Computed values

forsterite (Mg2SiO4) [Pnma, #62] | optB88-vdW | B0: 125 GPa; vs measured: bulk modulus 127 GPa (olivine, 300 K)
AlV4S8 [F-43m] | r2SCAN meta-GGA | cell length a: 9.701 Å; vs measured: a = 9.688 Å (single crystal, single-crystal X-ray diffraction)
Al4BaSe7 [Pc, #7] | GGA-PBE | volume: 27.5 Å^3/atom; vs measured: volume 25.32 Å³/atom (93 K, diffraction)
corundum-type Nb2Mg4O9, using r2SCAN+D4 cell and atomic positions | r2SCAN meta-GGA | optical dielectric constant: 3.80
tetragonal ErPO4 | HSEsol | highest vibrational frequency at Γ including longitudinal-transverse optical splitting: 1225 1/cm
tetragonal MoBaO4 | GGA-PBE | isotropic shear modulus: 23.1 GPa | E (polycrystalline average): 60.7 GPa | isotropic Poisson's ratio: 0.317 | C11: 87.0 GPa | C12: 46.1 GPa | C13: 39.1 GPa
Sr4V2O4(Se2O5)(SeO3)4 [Fdd2] | optB88-vdW | cell length a: 12.208 Å | unit-cell edge length b: 25.125 Å | length of lattice vector c: 12.814 Å; vs measured: a = 12.158, b = 25.161, c = 12.859 Å (296 K, diffraction, on the paper's own axes)
α-GeS | PBE+D3 (remark: D3 may have made this false) | static εr: 21.9; vs measured: static permittivity 25.1 (along c)
trigonal Se [P3221] | B3LYP (remark: it relaxed far from the starting structure) | static εr: 4.2; vs measured: static permittivity 8.5 (trigonal)
CoSb3 [Im-3] | B3LYP | theoretical direct gap Eg^dir: 0.79 eV; vs measured: band gap 0.03 eV (skutterudite, ultraviolet photoemission spectroscopy)
FeLiPO4 [Pnma, #62] | r2SCAN+rVV10 | crystal cohesive energy: 5.32 eV per atom
RhCeAs [Pnma, #62] | vdW-DF3-opt2, Reuss's bound, as under hydrostatic pressure | B0: 90 GPa; vs measured: bulk modulus 70 GPa (250 K, synchrotron powder XRD in a diamond anvil cell to 2.5 GPa)
Yb2Ni12P7 [P-6] | HSE06 hybrid DFT | magnetic moment: 0.10 μB/atom
fluorite-type Ga2Au | HSE06+D3 | enthalpy of formation: -0.20 eV per atom
cubic GaSb, after r2SCAN+rVV10 structural relaxation | B3LYP | theoretical electronic band gap: 0.91 eV; vs measured: band gap 0.72 eV (zinc blende, 300 K, optical absorption)
VKO3 [Pbcm, #57] | HSEsol | volume: 15.4 Å^3/atom; vs measured: volume 15.87 Å³/atom (diffraction)
infinite-layer NiLaO2 | r2SCAN0 | enthalpy of formation: -2.70 eV per atom
In3Gd [Pm-3m, #221] | AM05 | m_spin(Gd): 6.98 Bohr magnetons
tetragonal WSi2 [I4/mmm] | optB86b-vdW | isotropic shear modulus: 191 GPa | E (polycrystalline average): 445 GPa | isotropic Poisson's ratio: 0.164 | C11: 425 GPa | C12: 118 GPa | C13: 93.9 GPa; vs measured: shear modulus 204 GPa, Young's modulus 438 GPa (tetragonal), Poisson's ratio 0.15 (single crystal, ultrasonic pulse echo at room temperature), C11 442.8 GPa, C12 121.7 GPa, C13 81 GPa
orthorhombic FeGdO3 | r2SCAN0 | enthalpy of formation: -2.97 eV per atom; vs measured: formation enthalpy -1370 kJ/mol, or -2.83 eV/atom (compiled experimental thermochemistry)
PbB4O7 [Pmn2_1, #31] | vdW-DF2 | theoretical electronic band gap: 4.19 eV
CuLaOSe [P4/nmm, #129], structure from r2SCAN relaxation | CAM-B3LYP | theoretical direct gap Eg^dir: 5.53 eV; vs measured: band gap 2.8 eV (direct)
SnHf2C MAX phase [P6_3/mmc, #194] | RPBE | C33: 226 GPa | C44: 88.8 GPa | C66: 86.7 GPa
AuBe5-type ZrNi5 [F-43m] | r2SCAN+rVV10 | enthalpy of formation: -0.30 eV per atom; vs measured: formation enthalpy -209.9 kJ/mol (powder, calorimetry)